DFT results

According to DFT-r2SCAN, Sn2V in No. 180 has a volume of 20.7 Å³/atom. Measurements on Sn2V (Fddd) find a volume of 20.24 Å³/atom (diffraction).
At the r²SCAN+U level, VTiMg14O16 in No. 47 shows a volume of 9.5 Å³/atom.